First-principles data

formula	symmetry	case	method	result	measured
Ni$_{3}$RuSi$_{4}$	Pm, No. 6	-	SevenNet-0 (machine-learned potential)	lowest ω$_{opt}$(Γ) (< 0 if imaginary) 110.8 cm-1	-
MgO$_{2}$Zn	P4/mmm, No. 123	uniaxially strained by -3% along [100]	rSCAN	theoretical lowest direct band-gap energy E$_{dir}$ 3.660 eV	MgO2Zn (alloy, P63mc): band gap = 4.5 eV (film)